First-principles data

According to r2SCAN+rVV10, GeSi5C6 (space group C222) (remark: doubtful: it includes the strain energy of another functional's geometry) has a ΔE_f of -0.25 eV per atom.

According to HSE06 hybrid DFT, Bi4CsKMg4Rb2 (space group I4mm) has a Debye temperature derived from elastic moduli of 156.3 K.

At the r2SCAN meta-GGA level, RhSiTi (space group Pnma) shows a ρ of 6.899 g/cm³, a mean nearest-neighbour (NN) spacing of 2.479 Å, an a-axis lattice constant of 6.260 Å, a lattice parameter b of 3.807 Å, a c-axis length of 7.226 Å and an average nearest-neighbor distance at the 12-coordinate Rh site of 2.718 Å.

At the PET-OMAD-S (machine-learned potential) level, Ni2Ga2Al (space group P-3m1) (-1% biaxial strain in the (0001) plane) (remark: without LO-TO splitting) shows a highest phonon wavenumber at q = 0 (without LO–TO splitting) of 373 cm⁻¹.

Experimentally, Ni2Si (P63/mmc) has a volume of 10.51 Å³/atom (diffraction). According to r2SCAN meta-GGA, dinickel silicide (space group Fm-3m) has an atomic volume of 12.1 A^3/atom.

At the r2SCAN+D3(BJ)+SOC level, AuY4Zn (space group P4/mmm) shows a ΔE_f of -0.42 eV per atom.

At the r2SCAN+rVV10 level, CrTa7 (space group Cmmm) shows an atomic volume of 17.1 A^3/atom.

According to r2SCAN meta-GGA, MnRb2S4Sn (space group I-42m) has a ΔE_f of -1.12 eV per atom.

According to HSE06+D3(BJ), Sn2O3 (space group C2/m) (-2% biaxial strain in the (001) plane) has a calculated smallest valence-to-conduction band gap at the same k-point of 2.300 eV, an E_strained − E_unstrained of 5.637 meV/atom and a mean in-plane stress (negative in compression) of -3.112 GPa.

At the r2SCAN meta-GGA level, HfAg5 (space group P4/mmm) shows an average DOS within approximately ±0.2 eV of the Fermi level of 0.506 states/eV per atom, a ħω_p (directional average) of 5.719 eV, a ħω_p,ab of 6.035 eV, a free-carrier plasma energy in the c direction of 5.029 eV, a ρ_0λ averaged over transport directions of 10.78 10⁻¹⁶ Ω m² and an in-plane ρλ product of 9.352 10⁻¹⁶ Ω m².

According to rVV10, Se2Te4Zr3 (space group Cm) has an atomic volume of 29.8 A^3/atom.

According to PET-OMat-S+D3(BJ) (machine-learned potential), NaInI4 (space group I-4) has a lowest ω_opt(Γ) (< 0 if imaginary) of 24.59 cm⁻¹.

At the r2SCAN meta-GGA level, Li2Se3Sn2 (space group C2/m) shows an atomic volume of 24.8 A^3/atom.

At the r2SCAN meta-GGA level, CGe5Si2 (space group Cmm2) (at 12 GPa) (remark: without LO-TO splitting) shows a highest phonon wavenumber at q = 0 (without LO–TO splitting) of 678 cm⁻¹.

According to PET-OMat-S (machine-learned potential), AlF6Y (space group Fm-3m) (remark: without LO-TO splitting) has a highest phonon wavenumber at q = 0 (without LO–TO splitting) of 638 cm⁻¹.

At the PET-OMAD-S (machine-learned potential) level, IrRhPt10 (space group I4/mmm) shows a lowest ω_opt(Γ) (< 0 if imaginary) of 51.43 cm⁻¹.

At the TM level, CN5Ta4Ti2 (space group P3m1) shows a net spin moment of 0.12 μB per atom.

When ScN (rock salt, Fm-3m) is measured, the band gap is 1.2 eV (ARPES). At the DFT (PBEsol) level, zinc-blende ScN (space group F-43m) shows a calculated bandgap energy of 2.35 eV.

At the r2SCAN meta-GGA level, Bi2CaIn4 (space group C2/m) shows an average DOS within approximately ±0.2 eV of the Fermi level of 0.468 states/eV per atom, a G_VRH of 12.01 GPa, an E_Hill of 32.35 GPa, a Poisson's ratio (Voigt–Reuss–Hill average) of 0.347, a polycrystalline longitudinal elastic wave velocity v_l of 2.594 km s⁻¹ and a v_t (polycrystal) of 1.257 km s⁻¹.

According to DFT-LDA, In2O6SnSr (space group R-3) has a ΔE_f of -2.19 eV per atom.

At the r2SCAN meta-GGA level, LuRuSn (space group P4/nmm) (same cell size and shape as LaRuSn) shows a ρλ along the c-axis of 23.12 10⁻¹⁶ Ω m².

At the r2SCAN+SOC level, AlSiTi (space group P-62m) (same cell size and shape as ScAlSi) shows an average DOS within approximately ±0.2 eV of the Fermi level of 0.788 states/eV per atom.

According to DFT (PBEsol), MnTi2V3 (space group R-3m) has an atomic volume of 13.8 A^3/atom.

According to DFT-LDA, Al3As2SbSe3Zn3 (space group Cm) has a calculated bandgap energy of 0.94 eV.

At the HISS+SOC level, ordered Ti0.25Hf0.25Zr0.5 (space group P4/mmm) (remark: without LO-TO splitting) shows a highest phonon wavenumber at q = 0 (without LO–TO splitting) of 183 cm⁻¹.

According to optB88-vdW, La3Mg2Zn (space group Cmmm) has an atomic volume of 29.0 A^3/atom.

At the r2SCAN meta-GGA level, As7B2Ga2In3 (space group R3m) shows a ΔE_f of -0.06 eV per atom.

According to DFT-LDA, CSiSn2 (space group R3m) has an atomic volume of 18.6 A^3/atom.

At the DFT (PBEsol) level, PtSi2Zr2 (space group P4/mbm) shows an elastic modulus C33 of 236.2 GPa, an elastic modulus C44 of 121.7 GPa, a Poisson's ratio (Voigt–Reuss–Hill average) of 0.274, a polycrystalline longitudinal elastic wave velocity v_l of 5.905 km s⁻¹, a v_t (polycrystal) of 3.294 km s⁻¹ and a Debye temperature derived from elastic moduli of 428.8 K.

According to HSE12s+SOC, As2MgO6 (space group C2/m) has a calculated smallest valence-to-conduction band gap at the same k-point of 5.536 eV and a harmonic average of the effective mass of holes over crystal directions of 2.518 mₑ.

At the r2SCAN meta-GGA level, In3N2P (space group P31m) (remark: without LO-TO splitting) shows a highest phonon wavenumber at q = 0 (without LO–TO splitting) of 550 cm⁻¹.

At the r2SCAN meta-GGA level, AsCdCs (space group C2/m) shows a CBM effective mass of 0.20 mₑ.